Q: What does DFT-PBE give for rutile vanadium(IV) oxide (under biaxial strain of +1.2% in the (001) plane)?
A: The lattice parameter a is 4.641 Å, the length of lattice vector c is 2.819 Å, the ρ_calc is 4.537 g/cm3, the ⟨dNN⟩ is 1.923 Å, the shortest center-to-vertex distance in the O coordination polyhedron is 1.923 Å and the longest O bond length in the first coordination shell is 1.973 Å.
When unstrained VO2 (C4 (rutile type), P42/mnm) is measured, the density is 4.65 g/cm³. When unstrained VO2 (tetragonal, P42/mnm) is measured, a = 4.549 Å.

Q: What does DFT-PBEsol give for SrInGe in Pnma (+3% uniaxial strain along [100])?
A: The lattice parameter a is 7.734 Å, the b lattice parameter is 4.433 Å, the length of lattice vector c is 9.325 Å, the ρ_calc is 5.714 g/cm3, the ⟨dNN⟩ is 2.957 Å and the shortest center-to-vertex distance in the Sr coordination polyhedron is 3.263 Å.

Task: estimate the rev-vdW-DF2 result for ReMoS4 in Cm.
Answer: lattice parameter a 12.42 Å, b lattice parameter 3.137 Å, length of lattice vector c 5.498 Å, ρ_calc 6.437 g/cm3, ⟨dNN⟩ 2.395 Å and lattice parameter β (conventional cell) 98.62 degrees

Q: What does DFT-PBEsol give for Cu2AsCl in P3m1 (-1% biaxial strain in the (0001) plane)?
A: The lattice parameter a is 3.287 Å, the length of lattice vector c is 6.988 Å, the ρ_calc is 6.029 g/cm3, the ⟨dNN⟩ is 2.348 Å, the shortest center-to-vertex distance in the Cl coordination polyhedron is 2.237 Å and the longest Cl bond length in the first coordination shell is 2.463 Å.

Q: What does DFT-PBE give for Tl3PBr6 in Fm-3m (at p = 1 GPa)?
A: The lattice parameter a is 11.11 Å, the ρ_calc is 5.436 g/cm3, the ⟨dNN⟩ is 2.875 Å, the shortest center-to-vertex distance in the Br coordination polyhedron is 2.554 Å, the longest Br bond length in the first coordination shell is 2.554 Å and the relative change in volume ΔV/V0 is -4.911 %.

Task: estimate the DFT-PBEsol result for Pb6S3Se2Te in P2/m (-1% uniaxial strain along [100]).
Answer: lattice parameter a 7.352 Å, b lattice parameter 4.299 Å, length of lattice vector c 10.55 Å, ρ_calc 8.092 g/cm3, ⟨dNN⟩ 3.003 Å and shortest center-to-vertex distance in the S coordination polyhedron 3.003 Å

Q: What does DFT-PBEsol give for ordered GaTe0.5S0.5 in P4/mmm (at p = 1 GPa)?
A: The lattice parameter a is 3.896 Å, the length of lattice vector c is 5.497 Å, the ρ_calc is 5.952 g/cm3 and the ⟨dNN⟩ is 2.749 Å.

Q: What does DFT-r2SCAN give for cubic yttrium(III) oxide?
A: The lattice parameter a is 10.61 Å, the ρ_calc is 5.021 g/cm3, the ⟨dNN⟩ is 2.251 Å, the shortest center-to-vertex distance in the Y coordination polyhedron is 2.248 Å and the longest Y bond length in the first coordination shell is 2.336 Å.
Experimentally, it has a = 10.604 Å (cubic, X-ray diffraction) and a density of 5.01 g/cm³ (cubic, Mn2O3 type, X-ray cell dimensions).

Q: What does DFT-PBE give for MgBaLi2P2O8 in P-3?
A: The lattice parameter a is 5.090 Å, the length of lattice vector c is 7.183 Å, the ρ_calc is 3.766 g/cm3 and the ⟨dNN⟩ is 1.754 Å.

Q: What does DFT-r2SCAN give for WTa in Cmme (under biaxial strain of +0.5% in the (100) plane)?
A: The lattice parameter a is 3.211 Å, the b lattice parameter is 4.643 Å, the length of lattice vector c is 9.115 Å, the ρ_calc is 17.83 g/cm3, the ⟨dNN⟩ is 2.743 Å and the shortest center-to-vertex distance in the Ta coordination polyhedron is 2.786 Å.

Task: estimate the DFT-PBE result for Al3NPAs in P3m1 (-0.75% uniaxial strain parallel to [0001]).
Answer: lattice parameter a 3.694 Å, length of lattice vector c 9.102 Å, ρ_calc 3.100 g/cm3, ⟨dNN⟩ 2.161 Å, shortest center-to-vertex distance in the Al coordination polyhedron 1.894 Å and longest Al bond length in the first coordination shell 2.444 Å

Task: estimate the DFT-PBEsol result for iron monoantimonide in Cmcm (under biaxial strain of -1.6% in the (001) plane).
Answer: lattice parameter a 3.902 Å, b lattice parameter 6.703 Å, length of lattice vector c 5.041 Å, ρ_calc 8.948 g/cm3, ⟨dNN⟩ 2.546 Å and shortest center-to-vertex distance in the Fe coordination polyhedron 2.520 Å
In experiments on unstrained FeSb (hexagonal, P63/mmc), the density is 8.05 g/cm³ (X-ray diffraction).

Task: estimate the DFT-PBE result for lanthanum lutetium oxide in P3m1 (-0.8% uniaxial strain parallel to [0001]).
Answer: lattice parameter a 3.771 Å, length of lattice vector c 5.948 Å, ρ_calc 8.204 g/cm3, longest O bond length in the first coordination shell 3.114 Å and average Poisson strain 0.182 %

Q: What does rev-vdW-DF2 give for B2NP in P-6m2?
A: The lattice parameter a is 2.922 Å, the length of lattice vector c is 6.668 Å, the ρ_calc is 2.243 g/cm3 and the ⟨dNN⟩ is 1.687 Å.

Q: What does DFT-PBEsol give for CaCu5-type Cu5Y in P6/mmm?
A: The lattice parameter a is 4.976 Å, the length of lattice vector c is 4.030 Å, the ρ_calc is 7.815 g/cm3 and the ⟨dNN⟩ is 2.541 Å.
Experiment gives it a = 5.005, c = 4.097 Å (diffraction).

Task: estimate the DFT (LDA) result for Cr2AlBi in P21 (+2% biaxial strain in the (001) plane).
Answer: lattice parameter a 5.020 Å, b lattice parameter 5.156 Å, length of lattice vector c 4.845 Å, ρ_calc 9.006 g/cm3, ⟨dNN⟩ 2.533 Å and shortest center-to-vertex distance in the Bi coordination polyhedron 2.597 Å

Q: What does rev-vdW-DF2 give for TiSn3S8 in Pm?
A: The lattice parameter a is 6.340 Å, the b lattice parameter is 3.614 Å, the length of lattice vector c is 11.62 Å, the ρ_calc is 4.118 g/cm3, the ⟨dNN⟩ is 2.529 Å and the lattice parameter β (conventional cell) is 90.53 degrees.

Task: estimate the DFT-PBE result for ordered Cd0.5Zn0.5S0.5Se0.5 in P3m1.
Answer: lattice parameter a 4.094 Å, length of lattice vector c 20.39 Å, ρ_calc 4.861 g/cm3 and ⟨dNN⟩ 2.479 Å

Task: estimate the DFT-PBE result for AlGaYN3 in P21 (+1.6% uniaxial strain parallel to [010]).
Answer: lattice parameter a 5.827 Å, b lattice parameter 5.307 Å, length of lattice vector c 5.884 Å, ρ_calc 4.782 g/cm3, ⟨dNN⟩ 1.974 Å and shortest center-to-vertex distance in the N coordination polyhedron 1.894 Å

Task: estimate the PBE+D3(BJ) result for WSSe in Cm (+1.6% biaxial strain in the (100) plane).
Answer: lattice parameter a 25.47 Å, b lattice parameter 3.268 Å, length of lattice vector c 5.657 Å, ρ_calc 8.532 g/cm3, ⟨dNN⟩ 2.460 Å and shortest center-to-vertex distance in the W coordination polyhedron 2.413 Å

Task: estimate the DFT-PBEsol result for Al10CoMo in R-3.
Answer: lattice parameter a 4.882 Å, length of lattice vector c 25.91 Å, ρ_calc 3.955 g/cm3 and ⟨dNN⟩ 2.665 Å

Q: What does DFT-PBEsol give for fcc gold?
A: The lattice parameter a is 4.082 Å, the ρ_calc is 19.24 g/cm3 and the ⟨dNN⟩ is 2.886 Å.
As measured, Au (Fm-3m) has a = 4.07 Å (cubic) and a density of 19.32 g/cm³ (cast).

Task: estimate the PBE+D3(BJ) result for ordered In0.75Ga0.25Se in P3m1 (under biaxial strain of +1% in the (11-20) plane).
Answer: lattice parameter a 3.987 Å, length of lattice vector c 16.76 Å, ρ_calc 5.291 g/cm3, ⟨dNN⟩ 2.619 Å, shortest center-to-vertex distance in the Se coordination polyhedron 2.540 Å and longest Se bond length in the first coordination shell 2.653 Å

Task: estimate the DFT-PBEsol result for ordered In0.75Al0.25P0.75As0.25 in Cm.
Answer: lattice parameter a 8.249 Å, b lattice parameter 8.231 Å, length of lattice vector c 7.115 Å, ρ_calc 4.540 g/cm3 and ⟨dNN⟩ 2.449 Å